{"formula": "YInO₃", "sg": "R3c", "xc": "WC", "remark": "doubtful: it includes the strain energy of another functional's geometry", "mixing energy relative to In₂O₃ and Y₂O₃ in the R3̄c structure [meV atom⁻¹]": 12.68}
{"formula": "In₃Y₂SbTe₆", "sg": "Cm", "xc": "optB88-vdW", "remark": "doubtful: the gap is so narrow that the bands may be inverted", "effective mass of electrons [m0]": 0.34}
{"formula": "NbVW₂", "sg": "F4̄3m", "xc": "DFT-PBEsol", "frequency of the lowest Γ-point optical mode (negative values denote imaginary frequencies) [cm-1]": 179.3, "electron MFP at 300 K [nm]": 11.32}
{"formula": "ZrTaNb₂N₄", "sg": "P3m1", "xc": "DFT (LDA)", "computed bandgap energy [eV]": 0.00}
{"formula": "CuPS₃", "sg": "P4₂/mnm", "case": "+3.6% uniaxial strain along [001]", "xc": "DFT (r2SCAN)", "computed bandgap energy [eV]": 1.32, "measured": "unstrained CuPS3 (P42/mnm): band gap = 2.2 eV (298 K, UV-vis diffuse reflectance)"}
{"formula": "Mg₅ZnO₆", "sg": "R32", "case": "-1% biaxial strain in the (0001) plane", "xc": "DFT (r2SCAN)", "strain energy per atom [meV atom⁻¹]": 2.054, "half-trace of the in-plane stress tensor (compression negative) [GPa]": -2.914}
{"formula": "W₂Si₃C₅", "sg": "P3m1", "xc": "DFT-PBEsol", "C33 [GPa]": 503.4, "C44 [GPa]": 79.14, "ν (Hill average)": 0.280, "isotropic aggregate V_P [km/s]": 7.213, "v_t (polycrystal) [km/s]": 3.985, "Θ_D (elastic) [K]": 589.6}
{"formula": "TeO₂", "sg": "P2₁2₁2₁", "xc": "DFT (r2SCAN)", "remark": "without LO-TO splitting", "ω_max(Γ) [cm-1]": 820, "measured": "TeO2 (alpha-TeO2 tetragonal, P41212): highest zone-centre phonon = 784 cm⁻¹ (single crystal, polarized Raman)"}
{"formula": "Hf₄AgGaN₂", "sg": "P6̄m2", "xc": "DFT-PBEsol", "remark": "without LO-TO splitting", "ω_max(Γ) [cm-1]": 542}
{"formula": "Nb₂CoIr₃", "sg": "C2/m", "xc": "hybrid DFT (HSE06)", "remark": "doubtful: the cell and its end members may not have kept one structure", "mixing energy relative to NbCo₂ and NbIr₂ in the Fd3̄m structure [meV atom⁻¹]": -255.3}
{"formula": "Cu₂PbCl₆", "sg": "R3", "xc": "rVV10", "K_0 [GPa]": 18}
{"formula": "ScInN₂", "sg": "I4₁/amd", "case": "-0.75% biaxial strain in the (001) plane", "xc": "DFT (r2SCAN)", "average volume per atom [Å³ per atom]": 12.0}
{"formula": "Sn3SSe5", "sg": "R3", "case": "+2.4% shear strain between [1-100] and [11-20]", "xc": "evGW0@r²SCAN", "computed bandgap energy [eV]": 1.46, "measured": "unstrained Sn3SSe5 (alloy, P-3m1): optical gap = 1.41 eV (300 K, piezoreflectance)"}
{"formula": "Ta2NbCN2", "sg": "Ama2", "xc": "AM05", "computed bandgap energy [eV]": 0.00}
{"formula": "CaNb₂O₆", "sg": "C2/m", "case": "on the lattice of SrNb2O6", "xc": "PBEsol+DMFT", "largest paramagnetic-state d-shell local moment at long times [μB]": 0.019, "largest instantaneous d-shell magnetic moment [μB]": 1.370}
{"formula": "SrLaZn₂Sb₂", "sg": "P3̄m1", "xc": "vdW-DF-cx", "average volume per atom [Å³ per atom]": 26.6}